DFT results

r²SCAN gives MnCo4Ge6 (space group P-3m1) a shear modulus of 26 GPa and a Young's modulus of 72 GPa.
r2SCAN+rVV10 predicts that the Sc-Ir-Sn compound ScIr2Sn2 (space group Pmmn) has a volume of 19.1 Å³ per atom.
r2SCAN, against HSE06's band edges gives Li(Al) in ZnAlPS (space group R3m) a defect's donor level, below the conduction-band bottom of 2.70 eV and a defect's deepest level, from the nearer band edge of 1.46 eV.
r²SCAN gives strontianite (SrCO3) a density of 3.80 g/cm³, an energy above competing phases of -453 meV/atom and a cohesive energy of 6.03 eV/atom. In the lab, SrCO3 (Pnma) shows a density of 3.7 g/cm³ (strontianite).
r²SCAN gives the Er-Cu-Pb compound ErCuPb (space group P63mc) a formation energy of -0.49 eV per atom.
r²SCAN gives the (213) surface plane of Co-Ir compound CoIr3 (space group I4/mmm) a surface energy of 2.73 J/m².
LDA gives calcium zirconium nitride (CaZrN2) (space group R-3m) a formation energy of -1.88 eV per atom.
r²SCAN predicts that the (010) surface plane of Nb-Co compound Nb5Co (space group Cmmm) (remark: on the NbCo side of (010), with the saddle 0.74 eV below the gas) has a barrier to splitting gaseous H2O in r2SCAN of 0.00 eV.
r²SCAN gives hafnium gold germanide (Hf15AuGe16) (space group Cm) (spin polarisation off) a formation energy of -0.59 eV per atom.
r2SCAN+rVV10 predicts that copper palladium selenide (CuPdSe2) (space group Pmna) has a volume of 21.0 Å³ per atom.
r2SCAN+rVV10 gives Li2TeS3 (space group P21/c) a bulk modulus of 29 GPa.
the study of adsorption in HSE06 (starting from r2SCAN's structures) predicts that the (10-10) surface plane of potassium palladium carbide (K2PdC2) (space group P-3m1) has an adsorption energy of H by HSE06 of 0.68 eV.
RPBE predicts that the Dy-Cu-Sn compound Dy3Cu6Sn5 (space group Immm) has an adsorption energy of H by RPBE of -0.42 eV.
r²SCAN gives Ba3Ti3O8 (space group C2/m) (remark: the magnetic order is undecided) a largest atomic moment of 0.41 μB, a magnetisation of 0.12 T, a size of the spin polarisation at Fermi level of 95 % and a lead of parallel spins over the best other order of 3 meV per magnetic atom.
r2SCAN+rVV10 predicts that the (100) surface plane of strontium palladium antimonide (Sr2Pd2Sb) (space group C2/c) has a surface energy of 0.85 J/m².
r²SCAN gives Sr2MgTeO6 (space group C2/m) a density of 5.67 g/cm³, an energy above competing phases of -64 meV/atom and a cohesive energy of 5.01 eV/atom.
r²SCAN predicts that strontium calcium mercury oxide (Sr8Ca18HgO27) (space group R-3m) has an electronic permittivity by r2SCAN of 3.70.
HSE06 with spin-orbit coupling where it matters, averaged at 300 K, over all directions gives sulvanite Cu3NbSe4 (space group P-43m) a mean hole mass in HSE06 of 0.73 mₑ.
PET-MAD, on structures that it relaxed and DFT didn't predicts that the (001) surface of BaPt2Al (space group Pmmn) (remark: on (001), with the saddle 0.87 eV below the gas) has a barrier to splitting gaseous H2O by a learned potential, which relaxed the structures of 0.00 eV.
G0W0 with spin-orbit coupling predicts that cadmium zinc telluride (CdZnTe2) (space group P-4m2) has a computed band gap of 1.80 eV.
r2SCAN, against HSE06's band edges predicts that Zr(Nb) in monoclinic wolframite ScNbO4 has a defect's donor level, below the conduction-band bottom of 4.29 eV, a defect's acceptor level, above the valence-band top of 0.93 eV and a defect's deepest level, from the nearer band edge of 0.93 eV.
r²SCAN predicts that the (211) surface of Nb2ReB2 (space group P4/mbm) has a surface energy of 3.24 J/m².
r²SCAN gives NbCuSi (space group P4/nmm) a net magnetic moment of 0.00 μB per atom.
HSE06 predicts that LiNbO3-type MgTiO3 (space group R3c) has a computed band gap of 5.11 eV. Experiment gives MgTiO3 (R-3) a band gap of 3.7 eV (298 K).
LDA gives YIr3B2 (space group P6/mmm) a volume of 12.9 Å³ per atom. As measured, YIr3B2 (C2/m) has a volume of 13.18 Å³/atom (diffraction).
an optimally tuned hybrid (PBE-based) predicts that Cu2CdGeSeS3 (space group Cm) has a tuned share of exact exchange at short range of 26.3 % and a spread of the Wannier function that it's tuned on of 0.72 Å².
r²SCAN predicts that Ba3NbO6 (space group P1) has a shear modulus of 29 GPa and a Young's modulus of 78 GPa.
G0W0 from r2SCAN predicts that Na2AgSb (space group Cmcm) (against: InP) has a computed band gap by G0W0 of 1.24 eV.
r²SCAN gives lithium cadmium oxide (Li2Cd2O3) (space group C2/m) a formation energy of -1.52 eV per atom.
HSE06+D3 gives Ag2In2Se3S (space group C2) a net magnetic moment of 0.00 μB per atom.
r²SCAN gives Sm2GaTe (space group Cmcm) a volume of 28.1 Å³ per atom.
r²SCAN gives the (101) surface plane of nickel platinum silicide (Ni2PtSi4) (space group C2/m) (spin polarisation off) a surface energy of 1.60 J/m².